## hexagonal PbLi2Si (space group P63/mmc)
LAK results
cell volume per atom: 23.7 Å^3/atom

## tetragonal Al2ScInN4 (space group P-42m)
LDA results
cell volume per atom: 12.2 Å^3/atom

## monoclinic AlIn3N4 (space group Pm)
PBEsol results
cell volume per atom: 14.1 Å^3/atom

## In4TeSe2S (space group Fmm2), -1% biaxial strain in the (001) plane
PET-OMAD-S (machine-learned potential) results
cell volume per atom: 26.7 Å^3/atom

## tetragonal Pd2CaGe2 (space group I4/mmm), (001) in-plane biaxial strain of -1.5%
PBEsol results
cell volume per atom: 18.1 Å^3/atom

## Cs2LiScCl6 (space group R-3m)
PBEsol results
cell volume per atom: 26.7 Å^3/atom
observed: volume = 27.66 Å³/atom (diffraction)

## tetragonal Al2TiLa3O9 (space group P4/mmm), (001) in-plane biaxial strain of +1%
PET-OMat-S (machine-learned potential) results
cell volume per atom: 11.7 Å^3/atom

## trigonal Pb6SeS2Te3 (space group P31m)
PBE results
cell volume per atom: 40.1 Å^3/atom

## GaAlP2 (space group R3m)
SevenNet-0 (machine-learned potential) results
cell volume per atom: 20.9 Å^3/atom

## rhombohedral AlGa3InSb5 (space group R3m), (0001) in-plane biaxial strain of +2%
PBE results
cell volume per atom: 32.3 Å^3/atom

## monoclinic Ge2SiN4 (space group Cc), [010] axis strained uniaxially by -1%
PBEsol results
cell volume per atom: 10.7 Å^3/atom

## CoNi2Si6 (space group Immm)
r2SCAN results
cell volume per atom: 12.7 Å^3/atom

## monoclinic Pd2RhIr (space group C2/m)
PBEsol results
cell volume per atom: 14.1 Å^3/atom

## monoclinic Ti3ZrSi3Ge (space group Pm), (001) in-plane biaxial strain of -1.5%
PET-OMat-S (machine-learned potential) results
cell volume per atom: 15.8 Å^3/atom

## InGa3Te4 (space group P3m1), +1% biaxial strain in the (0001) plane
PBE+D3(BJ) results
cell volume per atom: 31.4 Å^3/atom

## orthorhombic SnTeO4 (space group Cmmm)
MACE-MPA-0+D3(BJ) (machine-learned potential) results
cell volume per atom: 13.6 Å^3/atom

## CrFeO3 (space group R-3)
PBE results
cell volume per atom: 10.0 Å^3/atom

## monoclinic Sn2GeSi5 (space group Pm), (100) in-plane biaxial strain of +3%
GFN1-xTB (tight binding) results
cell volume per atom: 25.2 Å^3/atom

## trigonal AlInN2 (space group P3m1), (0001) in-plane biaxial strain of +0.5%
PET-OMAD-S (machine-learned potential) results
cell volume per atom: 13.0 Å^3/atom

## orthorhombic Nb2O5 (niobia) (space group Pmmn)
MACE-MPA-0 (machine-learned potential) results
cell volume per atom: 14.7 Å^3/atom
observed: Nb2O5 (C2/c): volume = 11.91 Å³/atom (diffraction)

## monoclinic AlCo2CuO4 (space group C2/m), (001) in-plane biaxial strain of -0.75%
PBE results
cell volume per atom: 10.2 Å^3/atom

## trigonal AlScN2 (space group P3m1), pressurized to 12 GPa
PBE results
cell volume per atom: 11.7 Å^3/atom

## hexagonal vanadium disilicide, (10-10) in-plane biaxial strain of -4.5%
PET-OMat-S (machine-learned potential) results
cell volume per atom: 12.0 Å^3/atom
observed: unstrained VSi2 (P6422): volume = 12.82 Å³/atom (diffraction)

## CaCdCo4O8 (space group F-43m), -1% biaxial strain in the (001) plane
SevenNet-0 (machine-learned potential) results
cell volume per atom: 10.9 Å^3/atom